Calculated properties

thulium copper antimonide (TmCuSb2) (P4/nmm) by r²SCAN -> ΔEf -0.63 eV/atom
GaTeI (Pnnm) by r2SCAN+rVV10 -> cell volume per atom 34.7 Å3/atom
barium mercury zinc sulfide (BaHg2ZnS4) (I222) by r2SCAN+rVV10 -> ΔEf -0.99 eV/atom
lead zirconium molybdenum sulfide (PbZrMo2S6) (P63/mcm) by r2SCAN, with faces that a learned potential relaxed and DFT didn't -> energy of formation of a 5 nm nanocrystal based on surface slabs optimised with an ML potential instead of DFT -0.951 eV/atom
CuAlTe2 (copper aluminium ditelluride) (Pmc21) by r²SCAN -> ΔEf -0.41 eV/atom
barium palladium hydride (Ba2PdH) (Fd-3m), (100) slab by r²SCAN -> E_vac − EF 2.19 eV
MgO: MgO with 1 B and 1 N added, and 2 Mg and 1 O removed, in charge state −2, structure c6e545 by our DFT code (PBEsol) -> net change in energy since the start -0.48 eV
Si: the Si(001) surface with 1 P and 1 H added, and 3 Si removed, structure 7f6780 by our DFT code (PBEsol) -> net change in energy since the start -0.41 eV
Si-polar (111) surface of zinc-blende SiC at −0.5% applied strain with CN at two-thirds of the sites and arsenic at the rest by GGA-PBEsol (remark: counted from the hydrogen-terminated face) -> change in surface stress -1.56 N/m
C–Si pair in Al18Ga18N36 by VASP (HSE06 on PBE+U geometries) -> defect energy level relative to the valence band maximum 0.6382 eV, nonradiative hole capture barrier 0.00842 eV, DLTS T_max 307 K, coefficient of radiative electron capture 2.47 10⁻¹³ cm³/s
MoNbAs2S4 (P2/m), (001) slab by r²SCAN -> E_vac − EF 6.24 eV
zinc-doped GaAs with a dopant concentration of 10^18.7 cm⁻³, annealed at 550 °C after growth at 1000 °C, an anion share of 0.8 and a hydrogen partial pressure of 10^−1 bar by our DFT code (r2SCAN) -> log₁₀ of the valence-band hole concentration in cm⁻³ 18.70, acceptor ionization energy 0.0222 eV, chemical-potential supersaturation -1.12 eV
Ba3Re2Os4P6 (I4/mmm), (001) surface by r²SCAN -> surface formation energy 0.74 J/m^2
cesium potassium bismuth chloride (Cs2KBiCl6) (P21/c) by G0W0 with spin-orbit coupling -> calculated energy band gap 5.46 eV [measured: Cs2KBiCl6 (Fm-3m): optical gap 3.35 eV (powder, diffuse reflectance)]
CdSe on GaInAs2 at +2.5% strain, cation first by GGA-PBEsol -> magnitude of the lattice strain in the barrier layer 1.01 %
1.5 µm of Al3InAsP3, doped to 1e15 cm⁻³ by GGA-PBEsol -> mixing enthalpy ΔH_mix relative to the binaries 38.2 meV atom⁻¹
Pd-Hg compound PdHg2 (P4/mmm), (100) slab by r²SCAN -> E_vac − EF 4.22 eV
Pt contact on (110)-oriented GaAs by GGA-PBEsol -> work of separation per unit area 4.80 J/m^2, index of interface behaviour S 0.10
Cd3SiO5 (cadmium oxyorthosilicate) (P4/nmm) by HSE -> calculated energy band gap 2.52 eV
tantalum mercury carbide (Ta4Hg2C3) (P-3m1), (0001) slab by r²SCAN -> E_vac − EF 4.60 eV
LaBO3 (lanthanum orthoborate) (R-3c) by r2SCAN+rVV10 -> ρ 4.73 g/cm³, energy above the lowest-energy combination of other phases 83 meV atom⁻¹, cohesive energy (E_coh) 7.12 eV/atom [measured: LaBO3 (high-temperature monoclinic, P21/m): density 5.06 g/cm³ (directly measured density)]
indium aluminum nitride (InAl3N4) (Pm) by r²SCAN -> cell volume per atom 11.6 Å3/atom
potassium lead bismuth fluoride (KPbBiF6) (Imm2) by r²SCAN -> cell volume per atom 16.8 Å3/atom
zirconium tantalum carbide (ZrTaC2) (R-3m) by r²SCAN -> ΔEf -0.90 eV/atom
NaGe2N3 (Cc) by r²SCAN -> cell volume per atom 12.0 Å3/atom
praseodymium nickel germanide (PrNiGe3) (I4mm) by r²SCAN -> ρ 7.47 g/cm³, density of states at the Fermi level 0.213 per eV per atom
SiGeO4 with the STF topology at 365 K and 6 bar by PBE-D3(BJ) -> energy relative to the quartz analog 17.8 kJ/mol per T
B2 PdMg by GGA-PBE -> ΔEf -0.72 eV/atom
Si2O3Cl2 (P321) by HSE -> calculated energy band gap 7.35 eV
Cu/Pd(100) (ε = −2%, T = 300 K, F = 0.02 ML/s) by VASP (PBE) -> surface diffusion barrier on terraces 0.631 eV, downward interlayer diffusion barrier 0.490 eV, log₁₀ of the island density N in cm⁻² 13.07, exposed seed fraction at a nominal coverage of 1 ML 1.81 %, fraction of atoms intermixed into the seed by exchange 0.0 %
cerium-doped {Ca10Y2}[Hf8](Al10Si2)O48 garnet by VASP (LDA) -> host lattice parameter 12.295 Å, optical emission energy 2.747 eV, vibrational linewidth at 300 K 221 meV
half-Heusler BiNiLu, (100) slab, spin-unpolarized by r2SCAN+rVV10 (remark: may be polar) -> surface formation energy 1.54 J/m^2